DFT results

Compound; Space group; System; experimental value; Theory; Theoretical smallest direct gap [eV]
ZnO (zinc oxide); Pbca; (001) slab, 8.4 Å film; bulk ZnO (P63mc): band gap 3.37 eV (powder, 10 K, photoluminescence); HSEsol; 2.749